{"compound": "HfSn3O8", "space_group": "#21", "system": "-1.5% biaxial strain in the (001) plane", "method": "PBE0@PBE", "calculated lowest direct band-gap energy E_dir [eV]": 5.136}
{"compound": "ScBN2", "space_group": "C2/m", "method": "DFT-PBE", "formation energy per atom [eV per atom]": -0.66}
{"compound": "FeCoPt", "space_group": "Imm2", "method": "DFT-PBEsol", "unit-cell parameter a [Å]": 2.632, "b-axis length [Å]": 3.568, "unit-cell edge length c [Å]": 7.940, "D_calc [g/cc]": 13.80, "mean nearest-neighbour (NN) spacing [Å]": 2.551, "minimum first-shell coordination distance d_min of Pt [Å]": 2.591}
{"compound": "Ir4CdAlB4", "space_group": "#12", "method": "DFT-PBEsol", "density of electronic states g(E) within roughly 0.2 eV on either side of the Fermi level [states/eV per atom]": 0.239}
{"compound": "W2MoO9", "space_group": "Cmmm", "system": "-1.5% biaxial strain in the (100) plane", "method": "MACE-MPA-0 (machine-learned potential)", "strain energy [meV/atom]": 9.572, "mean in-plane stress σ_∥ (positive = tensile) [GPa]": -6.727}
{"compound": "rock-salt GaN", "method": "DFT (LDA)", "remark": "doubtful: it includes the strain energy of another functional's geometry", "energy relative to the P63mc phase [meV/atom]": 156.8}
{"compound": "Pb6S5Se", "space_group": "#164", "method": "PET-OMat-S (machine-learned potential)", "elastic tensor component C44 [GPa]": 40.32}
{"compound": "BeCd2HgTe4", "space_group": "Pm", "system": "-1.5% biaxial strain in the (010) plane", "method": "DFT-PBE", "conduction-band effective mass [m_0]": 0.07}
{"compound": "chalcopyrite AgInS2", "method": "DFT-PBEsol", "volume per atom [Å³ per atom]": 23.9, "expt.": "volume 24.16 Å³/atom (diffraction)"}
{"compound": "Ga3AlO6", "space_group": "#146", "system": "+1.5% biaxial strain in the (0001) plane", "method": "DFT-PBE", "volume per atom [Å³ per atom]": 10.0}
{"compound": "Hg4SSe3", "space_group": "#156", "method": "DFT (r2SCAN)", "D_calc [g/cc]": 7.753, "mean nearest-neighbour (NN) spacing [Å]": 2.635, "unit-cell parameter a [Å]": 4.325, "unit-cell edge length c [Å]": 14.16, "average Hg-site bond length (4 nearest neighbors) [Å]": 2.652}
{"compound": "SrSc2TiO6", "space_group": "#123", "method": "DFT-PBEsol", "formation energy per atom [eV per atom]": -2.61}
{"compound": "Ti2CrPt", "space_group": "#225", "method": "DFT-PBEsol", "bulk modulus [GPa]": 206}
{"compound": "Ru3Mo2NiCu2", "space_group": "#21", "method": "WC", "density of electronic states g(E) within roughly 0.2 eV on either side of the Fermi level [states/eV per atom]": 0.983}
{"compound": "FeCo2Au4", "space_group": "R-3m", "method": "EAM (force field)", "volume per atom [Å³ per atom]": 14.6}
{"compound": "EuLiO2", "space_group": "#166", "method": "DFT (r2SCAN)", "maximum site-projected spin moment [μ_B]": 5.908}
{"compound": "sidorenkite (Na3MnCPO7)", "system": "+2% uniaxial strain along [001], other dimensions held", "method": "DFT-PBEsol", "magnetic moment [μB/atom]": 0.38}
{"compound": "BiSbSe3", "space_group": "#11", "method": "PET-OMAD-S+D3(BJ) (machine-learned potential)", "bulk modulus [GPa]": 49}
{"compound": "Co2AgCu", "space_group": "P2/m", "system": "+1.5% biaxial strain in the (001) plane", "method": "DFT-PBEsol", "density of electronic states g(E) within roughly 0.2 eV on either side of the Fermi level [states/eV per atom]": 1.087, "mean Fermi velocity ⟨v_F⟩ [10⁵ m/s]": 2.872, "spin polarization ratio near the Fermi energy [%]": -70.74, "maximum site-projected spin moment [μ_B]": 1.692, "strain energy [meV/atom]": 6.125, "mean in-plane stress σ_∥ (positive = tensile) [GPa]": 5.240}
{"compound": "CuO", "space_group": "#131", "system": "+2.4% biaxial strain in the (001) plane", "method": "SevenNet-l3i5 (machine-learned potential)", "volume per atom [Å³ per atom]": 11.5, "expt.": "unstrained CuO (C2/c): volume 10.13 Å³/atom (diffraction)"}
{"compound": "Fe2CoNiB4", "space_group": "#6", "system": "-2% biaxial strain in the (001) plane", "method": "PET-OMat-S (machine-learned potential)", "volume per atom [Å³ per atom]": 7.8}
{"compound": "wurtzite ZnSe", "space_group": "P63mc", "method": "PBE+D3(BJ)", "formation energy per atom [eV per atom]": -0.65, "expt.": "ZnSe (α, F-43m): formation enthalpy -157.8 kJ/mol (298.15 K, second-law evaluation, uncertainty 13, torsion-effusion vapour pressure)"}
{"compound": "rutile TiO2", "space_group": "#136", "system": "+2% uniaxial strain along [001]", "method": "DFT-PBEsol", "strain averaged over the two transverse directions [%]": -0.680}
{"compound": "BN", "space_group": "#216", "system": "-2.4% biaxial strain in the (001) plane", "method": "DFT (r2SCAN)", "strain energy [meV/atom]": 21.05, "mean in-plane stress σ_∥ (positive = tensile) [GPa]": -24.29}